First-principles data

[PBEsol] Cs3Ag3Sb2 in R-3m, no. 166: mean atomic volume = 35.6 Å³/atom
[AM05] Hg2Zn3S3Se2 in R3m: mean atomic volume = 23.5 Å³/atom
[HSE06] HfCu2Zn in P4/mmm, no. 123: mean atomic volume = 15.5 Å³/atom
[HSE06] TaRhNi in P63/mmc: mean atomic volume = 13.7 Å³/atom
[r²SCAN] BaMgSbF in P4/nmm: mean atomic volume = 26.0 Å³/atom
[rVV10] Zr3S5Se in R3, no. 146: mean atomic volume = 23.6 Å³/atom
[PET-OMat-S+D3(BJ) (machine-learned potential)] boron trichloride in P63/m, no. 176, at 4 GPa: mean atomic volume = 20.2 Å³/atom; vs lab value: BCl3 (P63/m) at ambient pressure: volume 26.21 Å³/atom (diffraction)
[PBEsol] Ag2InCl3 in Immm, no. 71: mean atomic volume = 24.2 Å³/atom
[PBEsol] LiRuF6 in P312, no. 149: mean atomic volume = 12.1 Å³/atom
[PET-OMat-S (machine-learned potential)] In4PSb3 in P3m1: mean atomic volume = 34.0 Å³/atom
[optB88-vdW] ZrSi2-type hafnium digermanide, -3% (010) biaxial strain: mean atomic volume = 18.0 Å³/atom; vs lab value: unstrained HfGe2 (Cmcm): volume 18.03 Å³/atom (diffraction)
[r²SCAN+D3(BJ)] Sn2PtS4Se2 in P3m1, no. 156: mean atomic volume = 22.5 Å³/atom